Ni₄Cu₃Ag₂ in Imm2 was studied in r2SCAN, where its magnetic moment per atom equals 0.2 Bohr magnetons per atom. Sc2ZrPd in P4/mmm (-0.5% biaxial strain in the (001) plane) was studied in LAK (remark: doubtful: the average over energy may be far from the value at the Fermi level itself, and can even change the other way), where its DOS within ~0.2 eV of EF equals 1.047 states/eV per atom. Within HSE06, Sn₂SeTe in Cm (+0.5% strain applied along the [100] axis) is found to have a calculated direct gap Eg,dir of 1.073 eV. VPt in P4/mmm was studied in MACE-MPA-0 (machine-learned potential), where its stiffness matrix element C44 equals 143.2 GPa, its polycrystalline Poisson's ratio ν (Hill average) equals 0.279, its longitudinal sound speed in the polycrystalline material equals 5.326 km/s, its polycrystalline shear wave velocity equals 2.949 km/s and its θD from the mean sound velocity equals 403.4 K. Zr3Nb2C4 in C2/m was studied in PET-MAD-S 1.6 (machine-learned potential), where its bulk modulus K equals 193 GPa. Within r2SCAN, La2Li3AlGe4 in P-4m2 is found to have a DOS within ~0.2 eV of EF of 0.086 states/eV per atom. Ti₄IrAu in P4/mmm was studied in vdW-DF-cx (remark: doubtful: the average over energy may be far from the value at the Fermi level itself, and can even change the other way), where its DOS within ~0.2 eV of EF equals 0.513 states/eV per atom. Within r2SCAN+D3(BJ), silver dithionate in C2/m is found to have a V/N of 15 Å^3/atom. Within PET-OMat-S (machine-learned potential), VAu3 in Pm-3m is found to have a bulk modulus K of 121 GPa. Li₂PtCl₆ in Fm3̄m was studied in r2SCAN, where its formation energy equals -1.1 eV/atom. Within PBEsol+DMFT, CrRuIrGa in R3m is found to have a largest lasting magnetic moment of any d shell in the paramagnetic regime of 2.473 μ_B and a largest instantaneous d-electron local moment of 2.892 μ_B. Within PET-OMAD-S (machine-learned potential), cadmium germanium phosphide chalcopyrite (atomic ordering with I4̄ symmetry) is found to have a V/N of 22 Å^3/atom. When CdGeP2 (I-42d) is measured, the volume is 22.15 Å³/atom (diffraction). Within PBEsol, PbSn₄Te₅ in C2/m is found to have a formation energy of -0.3 eV/atom. Within PET-MAD-S 1.6 (machine-learned potential), Ag2ZnBr2I2 in P1 is found to have a V/N of 33 Å^3/atom. Within r2SCAN, hcp Fe in P63/mmc (+1.2% shear strain between [11-20] and [1-100]) is found to have a DOS within ~0.2 eV of EF of 1.142 states/eV per atom, an average Fermi velocity of 3.752 10⁵ m/s, an E_strain of 0.920 meV per atom and a shear stress σs of 2.461 GPa. Within HSE06, UAgSb₂ in P4/nmm is found to have a formation energy of -0.7 eV/atom.